Ta5MoN6 (space group P-31m) by PBE -> DOS within ~0.4 eV of EF 0.306 states/eV per atom
cubic Co (space group Fm-3m, #225) by LDA (remark: doubtful) -> DOS within ~0.4 eV of EF 2.085 states/eV per atom, modulus of rigidity (Hill average) 194.2 GPa, Young's modulus (Voigt–Reuss–Hill average) 484.9 GPa, single-crystal elastic constant C11 633.8 GPa, single-crystal elastic constant C12 105.1 GPa, single-crystal elastic constant C13 231.2 GPa [measured: Young's modulus = 199.7 GPa (β (fcc), 298 K), C11 = 225 GPa (298 K), C12 = 160 GPa (298 K); Co (P63/mmc): shear modulus = 77.47 GPa (polycrystal, averaged literature data, extrapolated to 0 K with empirical linear temperature law)]
rhombohedral CeC3O6H3 (space group R3m, #160), biaxially strained by -2% in the (0001) plane by r2SCAN -> DOS within ~0.4 eV of EF 0.223 states/eV per atom, spin polarisation near the Fermi level 99.98 %, maximum spin magnetic moment on a single atom 0.960 μ_B
monoclinic Pt2S2SeTe (space group Pm, #6) by vdW-DF -> DOS within ~0.4 eV of EF 0.363 states/eV per atom